According to DFT-PBEsol, Zn3PBi (Pmm2) (+1.6% biaxial strain in the (001) plane) has a volume of 21.8 Å³ per atom.
According to EAM (force field), monoclinic AgMo (P21/m) (remark: doubtful) has a bulk modulus of 125 GPa.
According to DFT-HSE06, GeSi2N4 (P21/m) has a calculated smallest direct gap of 5.361 eV.
According to DFT-r2SCAN, Co4GeSi3 (R3) has a volume of 10.9 Å³ per atom.
According to GW (G0W0 from PBE), NaCl-type calcium monoselenide (+2.4% uniaxial strain along [111]) has a calculated smallest direct gap of 4.574 eV. Experimentally, unstrained CaSe (Fm-3m) has a smallest direct gap of 4.9 eV.
At the DFT-r2SCAN level, hexagonal AgC12 (P6/mmm) (remark: doubtful: it includes the strain energy of another functional's geometry) shows an energy of formation of 0.08 eV per atom.
At the DFT-r2SCAN level, a two-dimensional crystal of indium(II) selenide shows a mean distance to the nearest neighbour of 2.652 Å, a height between the outermost atoms of 5.327 Å, a lattice constant a of 4.036 Å and a mean distance from the In site to its 4 nearest neighbours of 2.688 Å.
At the TPSS level, rock-salt lithium hydride (+1.6% uniaxial strain along [111]) shows a calculated smallest direct gap of 3.466 eV.
At the DFT-PBE level, HfZrNb2N4 (Pmmm) (+0.75% biaxial strain in the (100) plane) shows a density of states within about 0.2 eV of the Fermi level of 0.458 states/eV per atom, an energy relative to the unstrained cell of 1.481 meV/atom and a mean in-plane stress, positive in tension of 3.065 GPa.
According to DFT-PBE, Mn6Sn4C (P63/mmc) has a volume of 15.7 Å³ per atom.
According to MACE-MPA-0 (machine-learned potential), monoclinic ordered InP0.75As0.25 (Cm) (+0.5% biaxial strain in the (001) plane) has a volume of 27.5 Å³ per atom.
According to DFT-PBEsol, orthorhombic NiCoMn2 (Pmmm) (remark: doubtful: it includes the strain energy of another functional's geometry) has an energy of formation of -0.01 eV per atom.
At the SCAN level, hexagonal PbAgN (P63mc) (on the lattice of AgSnN) (remark: doubtful) shows a density of states within about 0.2 eV of the Fermi level of 0.041 states/eV per atom.
According to DFT-PBE, orthorhombic ordered Si0.5Ge0.5C7 (Imm2) (+3% biaxial strain in the (001) plane) has a lattice constant a of 5.535 Å, a lattice constant b of 5.618 Å, a lattice constant c of 7.682 Å, a density of 3.738 g/cm³, a mean distance to the nearest neighbour of 1.618 Å and a shortest distance from C to its first shell of neighbours of 1.545 Å.
According to DFT-PBEsol, orthorhombic Mo5B6 (Cmmm) (-1.5% biaxial strain in the (001) plane) has a longest distance from Mo to its first shell of neighbours of 2.461 Å and a strain normal to the (001) plane of 1.334 %.
At the TPSS level, trigonal ordered InP0.5As0.5 (P3m1) (+3% biaxial strain in the (0001) plane, other dimensions held) (remark: doubtful: the gap is so narrow that the bands may be crossed or inverted) shows a calculated smallest direct gap of 0.069 eV.
At the WC level, magnesite (MgCO3) (R-3c) shows a volume of 9.3 Å³ per atom. As measured, it has a volume of 9.29 Å³/atom (diffraction).
According to DFT (LDA), trigonal PtVS4 (P-3m1) has a net moment of 0.17 μB per atom.
According to MACE-MPA-0 (machine-learned potential), Hg-1223 (Cu3Ca2Ba2HgO8) (+0.8% uniaxial strain along [100]) has an energy relative to the unstrained cell of 0.439 meV/atom and a uniaxial stress, positive in tension of 1.135 GPa.
According to rev-vdW-DF2, orthorhombic germanium(II) selenide (Pnma) (on the lattice of GeS) (remark: doubtful: the gap is so narrow that the bands may be crossed or inverted) has a calculated smallest direct gap of 0.327 eV. When unstrained GeSe (Pnma) is measured, the smallest direct gap is 1.15 eV (single crystal, room-temperature absorption).
According to PBE+U, tetragonal Rh4EuB4 (P42/nmc) has a net moment of 0.78 μB per atom.
According to SCAN, orthorhombic CrCS (Pmn21) (+0.8% biaxial strain in the (001) plane) has a volume of 11.4 Å³ per atom.
According to PBE+D3, hexagonal rubidium graphite (P6/mmm) has an energy of formation of -0.11 eV per atom. As measured, RbC8 (Fddd) has a formation enthalpy of -11.6 kcal/mol (298 K).
At the DFT-r2SCAN level, Ni3Sn3Bi (Cm) (remark: doubtful: it includes the strain energy of another functional's geometry) shows an energy of formation of -0.11 eV per atom.